Computed values

[LC-ωPBE] MgZnSn₂As₄ [I4̄, no. 82]: V/N = 25.2 Å^3/atom
[MS0] InSnCu₄ [F4̄3m, no. 216]: V/N = 14.7 Å^3/atom
[HSE06] Fe5Rh [C2/m]: V/N = 12.8 Å^3/atom
[PBEsol] Hf₂RhAu₃ [P4mm, no. 99], -0.5% uniaxial strain along [110]: V/N = 17.4 Å^3/atom
[HSE06] Y₂Ru₂Zn [Immm, no. 71]: V/N = 19.8 Å^3/atom
[PBEsol] MnRh₂Al₃ [P4/mmm, no. 123], +2% biaxial strain in the (110) plane: V/N = 13.2 Å^3/atom
[PBEsol] GaAl₄N₅ [I4/m, no. 87], +1.5% uniaxial strain along [001]: V/N = 8.6 Å^3/atom
[r²SCAN] orthorhombic RuB₂, -0.5% biaxial strain in the (010) plane: V/N = 8.9 Å^3/atom [lab value: unstrained RuB2 (Pmmn): volume = 8.97 Å³/atom (diffraction)]
[LDA] NbPtSi [P6₃mc, no. 186]: V/N = 15.0 Å^3/atom [lab value: NbPtSi (Pnma): volume = 15.00 Å³/atom (diffraction)]
[r²SCAN+rVV10] BaCo2Sn2 [I4/mmm]: V/N = 23.2 Å^3/atom
[rMS-RPBEl] Pd₃Ag₂AuO₆ [P2/m, no. 10]: V/N = 14.0 Å^3/atom
[r²SCAN] La₂C₂P₄ClF [Pm, no. 6]: V/N = 22.1 Å^3/atom
[PBEsol] Ni₂AgGa [I4/mmm, no. 139]: V/N = 12.6 Å^3/atom
[LAK] IrPd₂Zn [I4/mmm, no. 139]: V/N = 15.3 Å^3/atom
[PET-OMat-S (machine-learned potential)] CaAgSb [F4̄3m, no. 216]: V/N = 26.7 Å^3/atom [lab value: CaAgSb (Pnma): volume = 24.75 Å³/atom (diffraction)]
[r²SCAN+rVV10] RbNaCdSnCl₆ [R3, no. 146]: V/N = 28.1 Å^3/atom
[r²SCAN+D3(BJ)] Bi₂OSe₂ [C2/m, no. 12]: V/N = 25.3 Å^3/atom
[PBEsol+D3] Ag₂GaBTe₃Se [P1, no. 1]: V/N = 24.7 Å^3/atom
[HSE06] Au₂ZnGeSe₄ [I4̄2m, no. 121]: V/N = 24.7 Å^3/atom
[PBEsol] CoNiP [P4/nmm, no. 129]: V/N = 10.8 Å^3/atom
[LDA] Zn₂SSe [P4̄m2, no. 115], +2.4% biaxial strain in the (001) plane: V/N = 20.3 Å^3/atom
[PBEsol] ScCo₂Sn [Fm3̄m, no. 225]: V/N = 14.3 Å^3/atom [lab value: volume = 14.81 Å³/atom (diffraction)]
[PET-OMAD-S (machine-learned potential)] W₂RuAl [Cmmm, no. 65]: V/N = 14.8 Å^3/atom
[r²SCAN+rVV10] SnIn₄Te₇ [P3̄m1, no. 164]: V/N = 31.4 Å^3/atom
[PET-MAD-S 1.6 (machine-learned potential)] La₄Sc₂O₉ [Cm, no. 8]: V/N = 16.0 Å^3/atom
[PBEsol] Ga₄NSb₃ [Pmm2, no. 25]: V/N = 23.2 Å^3/atom
[LDA] La₂Ni₃Ge [P6̄m2, no. 187], +0.5% biaxial strain in the (0001) plane: V/N = 18.9 Å^3/atom
[optPBE-vdW] TiVBr₆ [P3̄1m, no. 162]: V/N = 29.7 Å^3/atom
[HISS+SOC] HfRu₃B [Pm3̄m, no. 221]: V/N = 13.4 Å^3/atom
[LDA] Zr₃ZnIn₂ [P4/mmm, no. 123]: V/N = 19.6 Å^3/atom
[PET-OMat-S (machine-learned potential)] Ca₆Cu₂AuBi₃ [Immm, no. 71]: V/N = 27.4 Å^3/atom
[SevenNet-l3i5 (machine-learned potential)] BaAgZnAs₂ [I4̄m2, no. 119]: V/N = 24.0 Å^3/atom